DFT results

Q: What does HSE06@PBE give for rhombohedral Cs$_{4}$TlNbBr$_{12}$ (R-3m, #166)?
A: The calculated minimum direct band gap is 2.024 eV.

Q: What does DFT-PBE give for Li2SbOF5 (P31) (+1.6% biaxial strain in the (0001) plane, other dimensions held)?
A: The strain energy per atom is 0.384 meV/atom and the average of the two in-plane principal stresses (tension taken as positive) is 1.135 GPa.

Measurements on unstrained SiO2 (P6222) find a volume of 13.23 Å³/atom (diffraction).
Q: What does PET-OMat-S (machine-learned potential) give for high quartz (silicon dioxide) (uniaxially strained by +2.4% along [1-100])?
A: The V/N is 14.1 Å3/atom.

Q: What does MACE-MPA-0 (machine-learned potential) give for monoclinic Zn$_{2}$Sn$_{2}$GeO$_{8}$ (C2/m, #12)?
A: The V/N is 12.9 Å3/atom.

Q: What does HSE06@PBE give for a two-dimensional crystal of indium monoselenide (in-plane uniaxial ε = +1.6%, ⊥ shortest lattice translation)?
A: The ionization energy is 6.31 eV.

Q: What does DFT (LDA) give for tetragonal TiMoRh$_{3}$Co$_{3}$ (P4mm, #99) (remark: doubtful: it includes the strain energy of another functional's geometry)?
A: The heat of formation is -0.35 eV atom⁻¹.

Q: What does PET-MAD-S 1.6 (machine-learned potential) give for CuAlTe2 (R3m)?
A: The V/N is 27.5 Å3/atom.

Q: What does SevenNet-l3i5+D3(BJ) (machine-learned potential) give for monoclinic SnGeSi$_{4}$N$_{8}$ (Pm, #6)?
A: The lowest ω$_{opt}$(Γ) (< 0 if imaginary) is 82.84 cm-1.

Task: estimate the DFT-HSE06 result for B1 sodium hydride.
Answer: calculated minimum direct band gap 5.762 eV

Task: estimate the DFT-r2SCAN result for monoclinic lead tellurite (P2$_{1}$/m, #11) (uniaxially strained by +2% along [010]).
Answer: longest Pb bond length in the first coordination shell 2.712 Å and average Poisson strain -0.727 %

Task: estimate the Stillinger-Weber (force field) result for rhombohedral Zn$_{2}$STe (R3m, #160) (uniaxially strained by +2.25% along [0001]).
Answer: V/N 24.6 Å3/atom

Task: estimate the PET-OMat-S (machine-learned potential) result for rhombohedral MgY$_{4}$ScOs$_{2}$ (R-3m, #166).
Answer: bulk modulus 78 GPa

Q: What does GFN1-xTB (tight binding) give for monoclinic Sn$_{4}$PbGe$_{3}$ (Pm, #6)?
A: The V/N is 30.4 Å3/atom.

Q: What does DFT-PBE give for hexagonal hafnium mononitride (P6$_{3}$/mmc, #194) (starting prototype: NiAs) (remark: doubtful: it includes the strain energy of another functional's geometry)?
A: The total-energy difference E − E_P63/mmc is 320.7 meV/atom.

Task: estimate the DFT-PBE result for hexagonal ZrCo$_{6}$Si$_{2}$Ge$_{4}$ (P-6m2, #187) (remark: doubtful: it includes the strain energy of another functional's geometry).
Answer: heat of formation -0.34 eV atom⁻¹

In the lab, Ir (Fm-3m) shows a product of resistivity and mean free path of 3.8 10⁻¹⁶ Ω m² (film, 295 K, by Fuchs' model, Fuchs-Sondheimer fit of resistivity against thickness).
Q: What does revTPSS give for fcc iridium?
A: The near-Fermi-level density of states (DOS, window half-width ≈ 0.2 eV) is 0.922 states/eV per atom, the average band velocity magnitude at E$_{F}$ is 7.770 10⁵ m/s, the isotropically averaged Drude plasma energy is 10.70 eV and the direction-averaged ρλ is 3.686 10⁻¹⁶ Ω m².